Computed values

| formula | symmetry | system | lab value | functional | V/N [Å³/atom] |
|---|---|---|---|---|---|
| Ba$_{25}$Ra$_{7}$O$_{32}$ | #187 | - | - | r2SCAN | 21.0 |
| SnCdAg$_{2}$Se$_{2}$S$_{2}$ | #6 | - | - | r2SCAN+rVV10 | 22.9 |
| InCd$_{8}$Cu$_{15}$Si$_{8}$Te$_{8}$S$_{24}$ | #1 | - | - | r2SCANh | 21.4 |
| Ir$_{15}$La$_{16}$TlO$_{48}$ | #2 | - | - | r2SCANh | 12.8 |
| VSbO$_{5}$ | #62 | - | - | r2SCAN+U+rVV10 | 13.6 |
| Rh$_{2}$TlO$_{4}$ | #166 | NM calculation | - | r2SCAN | 15.0 |
| GaCuBa | #12 | - | - | r2SCAN | 27.4 |
| Re$_{3}$Mo$_{3}$TlTe$_{6}$Se$_{2}$ | #146 | - | - | r2SCAN+rVV10 | 24.4 |
| Nb$_{2}$HfBa$_{2}$Cs$_{2}$O$_{10}$ | #139 | - | - | r2SCAN | 16.0 |
| SnAl$_{2}$BeN$_{4}$ | #26 | - | - | HSEsol | 10.5 |
| WSb$_{2}$O$_{6}$ | #14 | - | WSb2O6 (P-1): volume = 14.04 Å³/atom (295 K, diffraction) | r2SCAN | 14.3 |
| H$_{3}$P$_{7}$O$_{9}$ | #1 | - | - | r2SCAN | 19.6 |